CoPtCu2 (I-4m2, #119), (100) surface plane, d_slab = 7.4 Å by PBEsol → magnetic moment 0.5 Bohr magnetons per atom
AuBi2F12 (P-1, #2), ultrathin sheet, layer count 2 by rVV10 (remark: doubtful: the cells may differ in a second way, such as a distortion that only some of them made, so their differences needn't come from the stated change) → energy of cleavage 0.2 J/m^2
SrMg11Ni (C2/m, #12), neutral antisite Mg on the Ni sublattice, cell size N_atoms = 52 by LDA → electronic DOS in a window of about ±0.4 eV centered on the Fermi energy 0.535 states/eV per atom
MgMoF5 (C2/c, #15), Ca replacing Mg, site fraction 1/4 by PBEsol (remark: not the ground state) → total magnetic moment per cell 12 μB, largest single-site spin moment (m_max) 1.887 μB
Zr2VS4Te2 (Cm, #8) by rVV10 → atomic volume 25 A^3/atom
Ga5PAs2Sb2 (P1, #1), neutral vacant As site (site 1 of 2), relative to the pure elements, supercell of 30 atoms by r²SCAN (remark: doubtful) → E_form 3.5 eV
Ca2Ge3O8 (C2/m, #12) by HISS → conduction-band effective mass 0.40 m0
InGaP2 (P-4m2, #115), neutral vacant P site (site 4 of 4), relative to the pure elements, supercell of 32 atoms by LDA (remark: doubtful: it includes the strain energy of another functional's geometry) → E_form 3.1 eV
Nb2CP (P63/mmc), (11-20) surface, 4.9 Å film by r²SCAN → surface energy per unit area 2.4 J/m^2
WPt2Cu (P4/mmm, #123), (110) surface plane, d_slab = 7.8 Å by r²SCAN → average nearest-neighbor distance ⟨dNN⟩ 2.654 angstrom, film thickness measured between the outermost atomic centers 5.914 angstrom, minimum nearest-neighbour distance 2.651 angstrom
ZrSe2 (R-3m, #166) by HSE06+D3(BJ) → calculated bandgap 0.6 eV; vs experiment: ZrSe2 (P-3m1): band gap 1.18 eV
YIr2P2, film with its surfaces parallel to the (100) planes, approximately 8 Å thick, indexed in the ordered unit cell, with Pt on the outermost Ir sites by N12 → electronic DOS in a window of about ±0.2 eV centered on the Fermi energy 0.583 states/eV per atom